Simulation summary

formula	space group	observed	theory	remark	result
YBe3	R-3m	-	DFT-r2SCAN	-	average volume per atom 13.5 Å³ per atom
CsTi3O6(201) surface	Cm	-	DFT-r2SCAN	may be polar	surface formation energy 0.57 J/m2
HgTe	F-43m	shear modulus 14.7 GPa, Young's modulus 39.4 GPa (290 K, Hill average from single-crystal stiffnesses)	DFT (LDA)	-	shear modulus 15 GPa; Young modulus 41 GPa
CoZn	Pmma	-	DFT-PBEsol	-	E_f 0.00 eV atom⁻¹